DFT results

DFT (r2SCAN) run on ZnNiDy4 in No. 216, (331) face, non-spin-polarized finished: surface energy = 1.23 J/m^2
r2SCAN+rVV10 run on CuGa3As2Se2 in P-4m2 finished: shear modulus of elasticity = 38 GPa, Young's modulus of elasticity = 98 GPa
PBEsol+DMFT at 600 K, paramagnetic run on V2NaO5 in No. 59 finished: DMFT mass enhancement = 1.82, Sommerfeld parameter γ per f.u. in dynamical mean-field theory (DMFT) = 9.7 mJ/(mol K²), largest DMFT instantaneous local moment m_inst along the spin quantisation axis = 1.52 μB, maximum single-axis long-lived local moment of the paramagnetic phase from DMFT = 0.40 μB, band gap of the paramagnetic state from DMFT = 0.0 eV [expt.: optical gap = 0.9 eV (single crystal, 300 K, ellipsometry)]
r2SCAN+rVV10 run on In4Pb3O12 in No. 2 finished: shear modulus of elasticity = 54 GPa, Young's modulus of elasticity = 147 GPa
DFT (r2SCAN) run on Ni5Sb2 in No. 12 finished: mass per unit volume = 9.58 g/cc, E_hull (compound itself excluded from the hull) = 21 meV/atom, cohesive energy (E_coh) = 4.18 eV atom⁻¹, D(E_F) = 0.73 per eV per atom
DFT (r2SCAN) run on MnZrSi2 in No. 55 finished: compression modulus = 137 GPa
diffusion Monte Carlo on cohesion (with LDA's fixed nodes, against r2SCAN+rVV10) run on ScAlSe3 in Ama2 finished: diffusion Monte Carlo correction to the cohesive energy = -0.19 eV atom⁻¹
DFT (r2SCAN) run on GaNi4Ce in No. 65 finished: compression modulus = 155 GPa
the RPA on formation and cohesion (on r2SCAN's orbitals) run on CaS2C2N2 in No. 15 finished: RPA cohesive energy = 4.89 eV atom⁻¹, ACFDT-RPA formation energy = -0.49 eV atom⁻¹
AFQMC on cohesion (against r2SCAN) run on Na3OCl in Pm-3m finished: AFQMC correction to the cohesive energy = 0.05 eV atom⁻¹
DFT (r2SCAN) run on MnHf3N in No. 63 finished: volume per atom = 16.4 Å^3/atom
DFT (r2SCAN) run on Co2La2O3Te2 in No. 139 finished: maximum local magnetic moment = 2.34 μB, volume magnetization μ_0M = 0.00 T, energy by which FM order is favored over the best competing order = -37 meV per magnetic atom
PBEsol+DMFT at 600 K with a fixed double counting run on Mn3Al10 in P63/mmc finished: proportion of states on the magnetic ions at the poorer edge of the DMFT band gap, defined as 0 if the gap is absent or set by a broad band = 0.00 %, mean persistent Mn moment (DMFT) = 1.09 μB
DFT (r2SCAN) run on Sn2Zn2As3P in No. 5 finished: mass per unit volume = 5.27 g/cc, E_hull (compound itself excluded from the hull) = 2 meV/atom, cohesive energy (E_coh) = 2.94 eV atom⁻¹
r2SCAN+rVV10 run on SnNaSbTe3 in No. 156 finished: mass per unit volume = 5.68 g/cc, E_hull (compound itself excluded from the hull) = 0 meV/atom, cohesive energy (E_coh) = 2.93 eV atom⁻¹
DFT (r2SCAN) run on Sc3MnNi8 in R3m finished: shear modulus of elasticity = 71 GPa, Young's modulus of elasticity = 185 GPa
r2SCAN+U run on MgFeCrO4 in Imma, (001) surface (remark: may be polar) finished: surface energy = 1.64 J/m^2
hybrid DFT (HSE06) run on CaB4O6F2 in P-1 finished: calculated band-gap energy = 7.93 eV
r2SCAN+rVV10 run on CsLuCdTe3 in Cmcm finished: volume per atom = 36.3 Å^3/atom [expt.: volume = 36.40 Å³/atom (293 K, diffraction)]
DFT (r2SCAN) run on double perovskite YBa2SbO6 finished: compression modulus = 144 GPa
DFT (r2SCAN) run on Si2Se in Cmcm finished: mass per unit volume = 3.17 g/cc, E_hull (compound itself excluded from the hull) = 58 meV/atom, cohesive energy (E_coh) = 4.16 eV atom⁻¹
DFT (r2SCAN) run on Ti2Sr2BaO7 in No. 139, (001) face finished: surface energy = 0.73 J/m^2
hybrid DFT (HSE06) run on Ga2Sr3O6 in No. 139 finished: calculated band-gap energy = 2.90 eV
r2SCAN+rVV10 run on TaCu2KSe4 in No. 40 finished: magnetization M = 0.00 μB/atom
DFT (r2SCAN) run on Ag3SrSi in No. 129 finished: formation energy = -0.23 eV atom⁻¹
DFT (r2SCAN) run on CaAgAsO4 in Cmcm finished: formation energy = -1.84 eV atom⁻¹
hybrid DFT (HSE06) run on In2HgSe4 in No. 82 finished: calculated band-gap energy = 1.45 eV [expt.: band gap = 1.45 eV]
DFT (r2SCAN) run on Ga4AuPd3Eu2 in No. 115 finished: compression modulus = 80 GPa
PBEsol+DMFT at 600 K with a fixed double counting, paramagnetic run on V2TiC2 in No. 71 finished: band gap of the paramagnetic state from DMFT = 0.0 eV, DMFT mass enhancement = 1.20, Sommerfeld parameter γ per f.u. in dynamical mean-field theory (DMFT) = 5.3 mJ/(mol K²), largest DMFT instantaneous local moment m_inst along the spin quantisation axis = 1.76 μB, maximum single-axis long-lived local moment of the paramagnetic phase from DMFT = 0.11 μB
G0W0 with the Bethe-Salpeter equation (from r2SCAN) run on antifluorite Na2O finished: calculated G0W0+BSE optical gap = 4.02 eV, energy of the lowest-lying direct excitonic state at the G₀W₀+BSE level = 4.02 eV, E_b (lowest singlet exciton, G0W0 QP levels) = 0.59 eV
r2SCAN+rVV10 run on CaGdHg2 in Fm-3m finished: magnetization M = 0.00 μB/atom
DFT (r2SCAN) run on inverse spinel Zn2SnO4 in Imma finished: ε_elec from r2SCAN = 4.08 [expt.: Zn2SnO4 (Fd-3m): electronic permittivity = 4.13 (film, optical reflectance)]